Simulation summary

Experimentally, AlN (P63mc) has an electron affinity of 1.9 eV. At the DFT (LDA) level, a free-standing 2D crystal of aluminum nitride (No. 187) (number of layers: 1) shows an EA of 2.61 eV.

According to optB88-vdW, the (11-20) surface of SnGeSeTe (No. 160) (film thickness 8.5 Å) has an EA of 4.27 eV.

According to DFT-PBEsol, Mg4ZnO5 (No. 139) has a mean atomic volume of 9.4 Å³ per atom.

At the vdW-DF2 level, In9Al2GaSe12 (No. 157) shows a m_e* of 0.09 m0.

At the DFT (LDA) level, the (11-20) surface of L11 PtPd (No. 166) (film thickness 9.8 Å) shows a work function of 5.26 eV.

At the PBE+U level, the (0001) surface of ilmenite-type magnesium metatitanate (film thickness 18.5 Å) (remark: doubtful: it includes the strain energy of another functional's geometry) shows a surface formation energy of 1.06 J/m^2.

According to rev-vdW-DF2, a free-standing 2D crystal of HfSTe (No. 156) (3L) has a cleaving energy of 0.32 J/m^2.

As measured, TiPtGe (F-43m) has a = 5.935 Å (powder, diffraction). According to DFT (LDA), half-Heusler TiPtGe (No. 216) has a lattice parameter a of 5.872 Å, a density ρ of 10.35 g/cm^3, an average nearest-neighbor distance of 2.543 Å and a smallest interatomic separation of 2.543 Å.

According to HSE06@PBE, the (010) surface of Na2LiN3O6 (No. 44) (film thickness 10.3 Å) has an ionization potential (IP) of 6.48 eV.

At the DFT-PBE level, an In dopant on a Zr site (InZr) in reidite (zirconium orthosilicate) (No. 88) (12.5% In substitution) shows a lattice parameter a of 4.774 Å, a lattice parameter c of 10.70 Å, a mean dopant–neighbour distance over the 8 closest atoms of 2.292 Å and a relative change in volume per atom of 0.858 %.

At the DFT (LDA) level, HfTiNbN3 (Imm2) shows a D(E) averaged from about 0.4 eV below to about 0.4 eV above E_F of 0.372 states/eV per atom.

According to DFT-PBE, a (001) surface slab of MgZnO2 (thickness ≈ 9 Å, indexed as {100} in the underlying cubic cell, Sn substituted for the outermost Zn) has an ionization potential (IP) of 4.53 eV.

According to DFT-PBE, an As dopant on a Se site (As_Se) in a sheet of vanadium diselenide (12.5% As substitution) (remark: doubtful) has a work function of 5.14 eV.

According to DFT-PBEsol, CsCl-type SmCd has a formation energy of -0.35 eV per atom.

At the r2SCAN+rVV10 level, a free-standing 2D crystal of PbSnI6 (No. 146) (number of layers: 1) (remark: doubtful: it includes the strain energy of another functional's geometry) shows a formation energy of -0.72 eV per atom.

According to DFT-PBE, the (100) surface of KZn2Ga2 (No. 129) (film thickness 8.9 Å) has a D(E) averaged from about 0.2 eV below to about 0.2 eV above E_F of 0.522 states/eV per atom.